* tetragonal NbRu₅PtAl₅ (I4̄m2): MS0 volume 13.7 Å^3/atom
* rhombohedral Ge₃Bi₂Se₆ (R3m), pressurized to 0.5 GPa: r²SCAN+rVV10 volume 25.3 Å^3/atom
* tetragonal CaSnS₂ (P4/nmm), initial space group P21/m: DFT (PBEsol) volume 23.3 Å^3/atom
* La6In2N (Fm-3m): vdW-DF-cx volume 28.7 Å^3/atom
* monoclinic copper germanium sulphide, (100) in-plane biaxial strain of -3%: DFT (r2SCAN) volume 17.5 Å^3/atom
* rhombohedral PdCu₂Cd₂ (R3̄m): DFT (LDA) volume 14.8 Å^3/atom
* FeB-type titanium monoboride: optB88-vdW volume 10.7 Å^3/atom; vs experimental value: volume = 10.67 Å³/atom (diffraction)
* cubic MnZnGa₄O₈ (F4̄3m), (111) in-plane biaxial strain of -1%: DFT (PBEsol) volume 10.4 Å^3/atom
* rhombohedral AgF₂H (R3̄m): DFT (PBEsol) volume 13.8 Å^3/atom
* Bi2FeScO6 (P4/mmm): DFT (PBEsol) volume 11.9 Å^3/atom
* orthorhombic Y₄Sb₃S (Pmm2): PET-OMAD-S (machine-learned potential) volume 27.5 Å^3/atom
* hexagonal SrTl₂P₂ (P6₃/mmc): PBEsol+D3(BJ) volume 26.4 Å^3/atom
* orthorhombic Sc₂PbSb (Cmcm): DFT (PBEsol) volume 24.5 Å^3/atom
* Pd3Pb (Pm-3m): BLYP volume 19.0 Å^3/atom; vs experimental value: volume = 16.16 Å³/atom (diffraction)
* CoAgInBi (Pmn21), -2.25% uniaxial strain along [100]: DFT (PBEsol) volume 19.8 Å^3/atom
* orthorhombic Cd₄Hg₂SeSTe₄ (C222), (001) in-plane biaxial strain of -0.5%: DFT (r2SCAN) volume 32.4 Å^3/atom
* triclinic Sr₂BiSbO₂S₃ (P1̄), ordered P1̄ structure with 80% unlike-atom pairs: DFT (r2SCAN) volume 22.5 Å^3/atom
* VIrCoSn (F-43m): SevenNet-0 (machine-learned potential) volume 14.9 Å^3/atom
* stolzite (lead(II) tungstate), uniaxial strain ∥ [001]: -0.5%: hybrid DFT (HSE06) volume 15.3 Å^3/atom; vs experimental value: unstrained PbWO4 (I41/a): volume = 14.99 Å³/atom (290 K, diffraction)
* hexagonal YNi₄B (P6/mmm): DFT (r2SCAN) volume 12.2 Å^3/atom
* triclinic C₈H₈ClNO₆ (P1̄), pressurized to 6 GPa: rVV10 volume 8.2 Å^3/atom; vs experimental value: C8H8ClNO6 (P-1) at ambient pressure: volume = 10.37 Å³/atom (223 K, diffraction)
* BaNiCu2 (R3m), -1% biaxial strain in the (0001) plane: DFT (r2SCAN) volume 20.2 Å^3/atom
* monoclinic SrLaAgZn (Pm): DFT (PBEsol) volume 28.1 Å^3/atom
* hexagonal ScGaO₃ (P6₃/mmc): MACE-MPA-0 (machine-learned potential) volume 12.0 Å^3/atom
* orthorhombic Ta₃W₂Mo (Cmmm), (100) in-plane biaxial strain of +0.5%: DFT (PBEsol) volume 16.5 Å^3/atom
* Ba3SrFe2O6 (C2): DFT (PBEsol) volume 16.0 Å^3/atom
* rhombohedral BaSrHf₂O₆ (R3m): DFT (PBEsol) volume 14.1 Å^3/atom
* tetragonal Nb₆WPd (I4/mmm): r²SCAN+D3(BJ)-ATM volume 17.2 Å^3/atom
* ZrGa2-type TiAl₂: DFT (r2SCAN) volume 15.7 Å^3/atom; vs experimental value: volume = 16.09 Å³/atom (diffraction)
* orthorhombic Ir₃Pt₉Al₄ (Amm2): SevenNet-l3i5 (machine-learned potential) volume 14.9 Å^3/atom
* tetragonal Pt₄AgZn₃ (I4/mmm): SevenNet-l3i5 (machine-learned potential) volume 15.2 Å^3/atom
* tetragonal La₂GaTe (P4/mmm): hybrid DFT (HSE06) volume 32.6 Å^3/atom